Computed values

Q: What does PET-MAD-S 1.6 (machine-learned potential) give for Zn₂Ag₂Sr₃As₄ in P3̄m1?
A: The lowest q = 0 optical phonon frequency ν_opt (minus sign if imaginary) is 38.95 cm^-1.

Task: estimate the SevenNet-l3i5 (machine-learned potential) result for Pt₃PdSi₈ in Pm3̄m.
Answer: lowest q = 0 optical phonon frequency ν_opt (minus sign if imaginary) 93.32 cm^-1

Task: estimate the LDA result for gray As in R-3m (+2.4% biaxial strain in the (0001) plane).
Answer: lowest q = 0 optical phonon frequency ν_opt (minus sign if imaginary) 137.6 cm^-1

Q: What does HSE06 give for Ag₃Mg₂Ba in P4/mmm?
A: The lowest q = 0 optical phonon frequency ν_opt (minus sign if imaginary) is 49.90 cm^-1.

Q: What does PET-MAD-S 1.6 (machine-learned potential) give for TiZnH₆ in Fm3̄m?
A: The lowest q = 0 optical phonon frequency ν_opt (minus sign if imaginary) is -260.6 cm^-1.

Q: What does MACE-MPA-0 (machine-learned potential) give for Cu₄PtNi₃ in P2/m?
A: The lowest q = 0 optical phonon frequency ν_opt (minus sign if imaginary) is 95.43 cm^-1.

Q: What does SevenNet-0 (machine-learned potential) give for Ga₂Mn₂Sm in I4/mmm (remark: not the ground state)?
A: The lowest q = 0 optical phonon frequency ν_opt (minus sign if imaginary) is 96.93 cm^-1.

Task: estimate the PET-OMat-S (machine-learned potential) result for CdNi₆Mn in P6̄m2.
Answer: lowest q = 0 optical phonon frequency ν_opt (minus sign if imaginary) 94.77 cm^-1

Q: What does MACE-MPA-0 (machine-learned potential) give for Nb2Co2GaBi in I-42d?
A: The lowest q = 0 optical phonon frequency ν_opt (minus sign if imaginary) is 88.56 cm^-1.

Task: estimate the MACE-MPA-0 (machine-learned potential) result for Mo2RuCo5 in Amm2.
Answer: lowest q = 0 optical phonon frequency ν_opt (minus sign if imaginary) 116.8 cm^-1

Q: What does MACE-MPA-0 (machine-learned potential) give for Pb3CdS2Se2 in R-3m?
A: The lowest q = 0 optical phonon frequency ν_opt (minus sign if imaginary) is 34.49 cm^-1.

Q: What does MACE-MPA-0 (machine-learned potential) give for ScZn₂LiO₄ in I4̄2m?
A: The lowest q = 0 optical phonon frequency ν_opt (minus sign if imaginary) is 140.9 cm^-1.

Q: What does optPBE-vdW give for C₁₈H₁₀Cl₂N₂O₄ in P2₁/c?
A: The lowest q = 0 optical phonon frequency ν_opt (minus sign if imaginary) is 20.31 cm^-1.

Q: What does PBEsol give for TlPdSe in C2/m (remark: doubtful: it relaxed to a cell whose proportions differ from the given one's by over 8%)?
A: The lowest q = 0 optical phonon frequency ν_opt (minus sign if imaginary) is 40.86 cm^-1.

Q: What does MACE-MPA-0 (machine-learned potential) give for Os₄MnV₅ in P4/mmm?
A: The lowest q = 0 optical phonon frequency ν_opt (minus sign if imaginary) is 56.05 cm^-1.

Task: estimate the PBEsol result for SrKCO₃F in P6̄m2 (-3% (0001) biaxial strain, out-of-plane dimension fixed).
Answer: lowest q = 0 optical phonon frequency ν_opt (minus sign if imaginary) 69.78 cm^-1, direction-averaged optical dielectric constant 2.429, orientationally averaged refractive index in the long-wavelength limit 1.559 and refractive index difference n_e − n_o -0.125
Experiment gives unstrained SrKCO3F (P-6m2) a size of the birefringence of 0.1049 (at 1064 nm, refractive indices measured at five wavelengths).

Task: estimate the SevenNet-0 (machine-learned potential) result for HgB₄O₇ in Cmcm.
Answer: lowest q = 0 optical phonon frequency ν_opt (minus sign if imaginary) 55.08 cm^-1

Task: estimate the PET-MAD-S 1.6 (machine-learned potential) result for Ca₂GeF₈ in C2/m.
Answer: lowest q = 0 optical phonon frequency ν_opt (minus sign if imaginary) 106.7 cm^-1

Q: What does r2SCAN give for NbSe₂ in I4₁/a?
A: The lowest q = 0 optical phonon frequency ν_opt (minus sign if imaginary) is 23.86 cm^-1.

Task: estimate the EAM (force field) result for TaNiAgAl in F-43m.
Answer: lowest q = 0 optical phonon frequency ν_opt (minus sign if imaginary) 123.6 cm^-1

Q: What does MACE-MPA-0 (machine-learned potential) give for Ga₅RhU in P4/mmm?
A: The lowest q = 0 optical phonon frequency ν_opt (minus sign if imaginary) is 99.02 cm^-1.

Q: What does MACE-MPA-0 (machine-learned potential) give for L12 AuPd₃ in Pm3̄m?
A: The lowest q = 0 optical phonon frequency ν_opt (minus sign if imaginary) is 114.6 cm^-1.

Task: estimate the PET-MAD-S 1.6 (machine-learned potential) result for ordered PbMg₀.₅Hg₀.₅Te₂ in Cmmm.
Answer: lowest q = 0 optical phonon frequency ν_opt (minus sign if imaginary) -46.85 cm^-1

Task: estimate the PET-MAD-S 1.6 (machine-learned potential) result for In6Se5 in C2/m.
Answer: lowest q = 0 optical phonon frequency ν_opt (minus sign if imaginary) -56.32 cm^-1

Task: estimate the HSE06 result for MgCu₂Au in I4̄m2.
Answer: lowest q = 0 optical phonon frequency ν_opt (minus sign if imaginary) 100.5 cm^-1

Q: What does PBEsol give for SnTl₂Cl₆ in Fm3̄m (biaxial ε_∥ = -0.75%, (001) plane)?
A: The lowest q = 0 optical phonon frequency ν_opt (minus sign if imaginary) is -28.20 cm^-1, the direction-averaged optical dielectric constant is 4.088 and the orientationally averaged refractive index in the long-wavelength limit is 2.022.
Experiment gives unstrained SnTl2Cl6 (Fm-3m) a refractive index of 1.886 (powder, at 589 nm, grain immersion in white light).

Q: What does PBEsol give for WMoPt2 in P4/mmm?
A: The lowest q = 0 optical phonon frequency ν_opt (minus sign if imaginary) is 94.19 cm^-1.

Q: What does MACE-MPA-0+D3(BJ) (machine-learned potential) give for ZnHgSSe in P3m1 (-4.5% biaxial strain in the (10-10) plane)?
A: The lowest q = 0 optical phonon frequency ν_opt (minus sign if imaginary) is 28.19 cm^-1.

Task: estimate the SevenNet-l3i5 (machine-learned potential) result for GaPd₂Ba in Pmmn.
Answer: lowest q = 0 optical phonon frequency ν_opt (minus sign if imaginary) 41.79 cm^-1

Task: estimate the PET-OMat-S (machine-learned potential) result for InAuCoPd in Pmmm.
Answer: lowest q = 0 optical phonon frequency ν_opt (minus sign if imaginary) 69.83 cm^-1

Task: estimate the SevenNet-l3i5 (machine-learned potential) result for Al₂Cr₅C₃ in R3̄m.
Answer: lowest q = 0 optical phonon frequency ν_opt (minus sign if imaginary) 60.78 cm^-1

Task: estimate the MACE-MPA-0 (machine-learned potential) result for Hf₄N₂AsS in P6̄m2.
Answer: lowest q = 0 optical phonon frequency ν_opt (minus sign if imaginary) 59.25 cm^-1